DFT results

| crystal | space group | system | measured | functional | remark | cell volume per atom [Å3/atom] |
|---|---|---|---|---|---|---|
| InSb | Cmcm | - | InSb (F-43m): volume 33.98 Å³/atom (diffraction) | SevenNet-0 (machine-learned potential) | doubtful | 30.0 |
| B2 MnNi | Pm-3m | under an applied pressure of 4 GPa | MnNi (Pm-3m) at ambient pressure: volume 13.23 Å³/atom (diffraction) | PET-OMat-S (machine-learned potential) | - | 12.1 |
| ordered KTa0.5Nb0.5Se3 | Fm-3m | under an applied pressure of 4 GPa | - | PBE | - | 25.4 |
| thallium chloride (TlCl) | Cmcm | - | TlCl (Pm-3m): volume 29.68 Å³/atom (diffraction) | SCAN | - | 30.3 |